First-principles data

Compound; Space group; System; Functional; Remark; Result; measured
SrNaAs; P-62m, #189; -; HSE; -; "calculated largest spacing between adjacent energy levels near the Fermi level 1.735 eV; calculated energy separation between the highest filled and lowest empty states 1.735 eV"; -
Sn2ZrS6; -; neutral vacancy on the sulfur sublattice (VS) (next to 2 Sn and 1 Zr) in a sheet, 27-atom simulation cell; GGA-PBEsol; -; "calculated largest spacing between adjacent energy levels near the Fermi level 0.543 eV; calculated energy separation between the highest filled and lowest empty states 0.543 eV"; -
WMoS4; P-6m2, #187; niobium substitutional on tungsten (NbW), +1.6% (0001) epitaxial strain, dopant fraction 1/4; LDA; -; "calculated largest spacing between adjacent energy levels near the Fermi level 0.283 eV; calculated energy separation between the highest filled and lowest empty states 0.000 eV"; undoped WMoS4 (alloy, P63/mmc): band gap 1.4 eV (photoluminescence at ambient conditions)
matlockite-type CaFCl; -; neutral interstitial chlorine (Cl_{i}), 48-atom simulation cell; HSE; -; "calculated largest spacing between adjacent energy levels near the Fermi level 6.002 eV; calculated energy separation between the highest filled and lowest empty states 0.000 eV; net spin magnetization integrated over the cell 1 μ_B; maximum local spin moment 0.385 μ_B"; -
InSc3N4; Pm-3m, #221; -; B3LYP+D3(BJ)-ATM; -; "calculated largest spacing between adjacent energy levels near the Fermi level 1.759 eV; calculated energy separation between the highest filled and lowest empty states 1.759 eV"; -
AlGa3In2N6; P3m1, #156; -; HSE06@PBE; -; "calculated largest spacing between adjacent energy levels near the Fermi level 1.533 eV; calculated energy separation between the highest filled and lowest empty states 1.533 eV"; -
GaSc3N4; Pmm2; -; LDA; -; "calculated largest spacing between adjacent energy levels near the Fermi level 1.025 eV; calculated energy separation between the highest filled and lowest empty states 1.025 eV"; -
CdZnO2; P-4m2; neutral O vacancy, under -2.4% of biaxial strain in the (001) plane (on the ordered crystal's own axes), 32-atom cell; GGA-PBEsol; -; "calculated largest spacing between adjacent energy levels near the Fermi level 1.107 eV; calculated energy separation between the highest filled and lowest empty states 1.107 eV"; -
ScAgKCsCl6; F-43m, #216; mercury substitutional on silver (HgAg), 1 of 4 replaced; r²SCAN; doubtful; calculated largest spacing between adjacent energy levels near the Fermi level 1.564 eV; -
Al2GaInN4; Pm, #6; tin substitutional on gallium (SnGa), 1 of 4 replaced; GGA-PBE; -; "calculated largest spacing between adjacent energy levels near the Fermi level 1.252 eV; calculated energy separation between the highest filled and lowest empty states 0.000 eV"; -
CdSb; Pbca; Al substituting for Cd, 6.25% Al; mBJ; doubtful: the k-points may have missed a band edge, or a crossing of bands; calculated largest spacing between adjacent energy levels near the Fermi level 0.504 eV; undoped CdSb (Pbca): band gap 0.46 eV (298 K)
akdalaite (HAl5O8); -; tin substitutional on aluminum (SnAl) (site 2 of 3), 1 of 10 replaced; MS2; doubtful: the moment doesn't fit the electron count, so bands are partly filled on this k-mesh; "calculated largest spacing between adjacent energy levels near the Fermi level 3.125 eV; calculated energy separation between the highest filled and lowest empty states 0.000 eV"; -
Al2MgO4; I4_1/amd, #141; antimony substitutional on magnesium (SbMg), 1 of 4 replaced; GGA-PBE; -; "calculated largest spacing between adjacent energy levels near the Fermi level 2.127 eV; calculated energy separation between the highest filled and lowest empty states 0.000 eV"; -
ZrSiC2; P3m1, #156; -; HSE; -; "calculated largest spacing between adjacent energy levels near the Fermi level 1.863 eV; calculated energy separation between the highest filled and lowest empty states 1.863 eV"; -
alpha-quartz SiO2; -; germanium substitutional on silicon (GeSi), 1 of 9 replaced; r²SCAN; -; "calculated largest spacing between adjacent energy levels near the Fermi level 6.109 eV; calculated energy separation between the highest filled and lowest empty states 6.109 eV"; undoped SiO2 (hexagonal, P3121): band gap 8.9 eV (direct)
ZnCd3Se4; P3m1, #156; -; HSE06@PBE; -; "calculated largest spacing between adjacent energy levels near the Fermi level 1.354 eV; calculated energy separation between the highest filled and lowest empty states 1.354 eV"; -
Ge11Si3; P1, #1; -; GGA-PBE; -; "calculated largest spacing between adjacent energy levels near the Fermi level 0.399 eV; calculated energy separation between the highest filled and lowest empty states 0.399 eV"; -
GaAlN2; R3m; Pb substituting for Al, 1 in 7; PBE+D3(BJ); -; "calculated largest spacing between adjacent energy levels near the Fermi level 1.615 eV; calculated energy separation between the highest filled and lowest empty states 0.000 eV"; -
Al5InAs6; Cm, #8; -; revPBE+D3(BJ); -; "calculated largest spacing between adjacent energy levels near the Fermi level 1.494 eV; calculated energy separation between the highest filled and lowest empty states 1.494 eV"; -
BiSbSTe2; -; neutral Sb-on-Te antisite (next to 2 Bi and 1 Sb) in a sheet, 20-atom cell; optB86b-vdW; doubtful: the moment doesn't fit the electron count, so bands are partly filled on this k-mesh; "calculated largest spacing between adjacent energy levels near the Fermi level 0.671 eV; calculated energy separation between the highest filled and lowest empty states 0.000 eV"; -
InGaAl2O6; R3; -; PBE+D3; -; "calculated largest spacing between adjacent energy levels near the Fermi level 2.953 eV; calculated energy separation between the highest filled and lowest empty states 2.953 eV"; -
Ga2CaP2; P6_3/mmc, #194; -; HSE06+D3(BJ); -; "calculated largest spacing between adjacent energy levels near the Fermi level 0.806 eV; calculated energy separation between the highest filled and lowest empty states 0.806 eV"; -
Sn3SSe5; -; antimony substitutional on selenium (SbSe) (site 3 of 5) in a sheet, 1 of 15 replaced; r²SCAN; -; "calculated largest spacing between adjacent energy levels near the Fermi level 0.344 eV; calculated energy separation between the highest filled and lowest empty states 0.000 eV"; -
cubic perovskite RbZnF3; Pm-3m; Cd substituting for Zn, 1 in 8; HSE06@PBE; -; "calculated largest spacing between adjacent energy levels near the Fermi level 5.985 eV; calculated energy separation between the highest filled and lowest empty states 5.985 eV"; -
ZnMgO2; P3m1, #156; -; PBE+D3(BJ); -; "calculated largest spacing between adjacent energy levels near the Fermi level 1.621 eV; calculated energy separation between the highest filled and lowest empty states 1.621 eV"; Mg0.5Zn0.5O (alloy): band gap 4.5 eV (film, metastable solid solution)
PbSnGe2Se4; Pm, #6; chlorine substitutional on selenium (ClSe) (site 4 of 4), with 12.5% chlorine and +2.25% equibiaxial strain parallel to (001) in the ordered crystal's frame; rVV10; -; "calculated largest spacing between adjacent energy levels near the Fermi level 0.576 eV; calculated energy separation between the highest filled and lowest empty states 0.000 eV"; -
MoW3O12; P4, #75; tantalum substitutional on tungsten (TaW) (site 1 of 3), 1 of 6 replaced; GGA-PBE; doubtful; calculated largest spacing between adjacent energy levels near the Fermi level 0.456 eV; -
GeSiO4; C222_1, #20; neutral germanium on the silicon site (GeSi), 24-atom simulation cell; GGA-PBEsol; -; "calculated largest spacing between adjacent energy levels near the Fermi level 3.997 eV; calculated energy separation between the highest filled and lowest empty states 3.997 eV"; -
ZnAgLaAs2; P3m1, #156; lead substitutional on silver (PbAg), 1 of 6 replaced; GGA-PBEsol; -; "calculated largest spacing between adjacent energy levels near the Fermi level 0.282 eV; calculated energy separation between the highest filled and lowest empty states 0.000 eV"; -
AlInMgO4; Imma, #74; neutral aluminum on the indium site (AlIn), 28-atom simulation cell; HSE06@PBE; -; "calculated largest spacing between adjacent energy levels near the Fermi level 4.462 eV; calculated energy separation between the highest filled and lowest empty states 4.462 eV"; -
HfGeO4; I4_1/a, #88; zirconium substitutional on hafnium (ZrHf), 1 of 4 replaced; r²SCAN; -; "calculated largest spacing between adjacent energy levels near the Fermi level 4.813 eV; calculated energy separation between the highest filled and lowest empty states 4.813 eV"; -
TiZrHf2O8; I-4, #82; neutral interstitial titanium (Ti_{i}), 24-atom simulation cell; HSE; -; "calculated largest spacing between adjacent energy levels near the Fermi level 3.049 eV; calculated energy separation between the highest filled and lowest empty states 0.863 eV"; -